compound & space group & case & theory & result & expt. \\
\hline
K$_2$Pd(CN)$_4$ (potassium tetracyanopalladate(II)) & #12 & - & HSE06 hybrid DFT & low-frequency dielectric constant 4.5 & - \\
MgAl2B6 & P6/mmm & - & r2SCAN meta-GGA & volume per atom 8.7 Å^3/atom & - \\
TlLiCl$_4$ & #82 & - & r2SCAN+rVV10 & net spin moment 0.00 Bohr magnetons per atom & - \\
BeICl & #142 & - & r2SCAN+rVV10 & calculated density 3.53 g cm⁻³; energy relative to competing phases 11 meV/atom; cohesive energy 3.39 eV per atom & - \\
Ca$_2$NF (calcium nitride fluoride) & #166 & - & r2SCAN+rVV10 & calculated band gap 2.44 eV & - \\
γ-triphosphorus pentanitride & #44 & - & AMSET (r2SCAN's bands fitted to HSE06's, with spin-orbit coupling) & S (AMSET, p = 10¹⁹ cm⁻³, T = 300 K) 431 μV K⁻¹; intrinsic hole–polar-phonon scattering rate at 300 K 8.0 per ps & - \\
GeSiSbP$_3$ & #62 & temperature: 300, bands: hse06, carriers: holes, doping: 19 & AMSET without the carriers' screening of phonons (r2SCAN's bands fitted to HSE06's, with spin-orbit coupling) & intrinsic hole–polar-phonon scattering rate at 300 K 8.5 per ps; S (AMSET, p = 10¹⁹ cm⁻³, T = 300 K) 367 μV K⁻¹ & - \\
spherocobaltite (cobalt carbonate) & - & - & derived from harmonic phonons (r2SCAN+U, with PBE+U's Born charges) & volumetric specific heat at 298 K from r2SCAN+U harmonic phonons 2.71 MJ/(m³·K) & - \\
GaAu$_3$Sb$_2$ & #189 & - & r2SCAN+rVV10 & calculated density 11.45 g cm⁻³; energy relative to competing phases 74 meV/atom; cohesive energy 3.37 eV per atom; total DOS at the Fermi energy 0.33 per eV per atom & - \\
BiPbIn & #187 & - & r2SCAN with spin-orbit coupling & mean spin-splitting energy ⟨ΔE⟩ at E$_F$ (r²SCAN) 186 meV & - \\
Rb$_4$P$_{21}$I & #63 & - & r2SCAN+rVV10 & volume per atom 27.4 Å^3/atom & volume 27.29 Å³/atom (diffraction) \\
In$_4$Au$_4$Ba & #97 & - & r2SCAN meta-GGA & net spin moment 0.00 Bohr magnetons per atom & - \\
Pb$_{12}$MoS$_2$ & #164 & - & r2SCAN+rVV10 & net spin moment 0.00 Bohr magnetons per atom & - \\
Ba3HfO5 & P4/mmm & - & r2SCAN+rVV10 & ΔH$_f$ -3.33 eV per atom & - \\
Ba$_2$NO$_5$H$_3$ & #38 & - & HSE06+D3 & net spin moment 0.00 Bohr magnetons per atom & - \\
OsDyB$_2$ & #62 & - & r2SCAN meta-GGA & volume per atom 12.4 Å^3/atom & - \\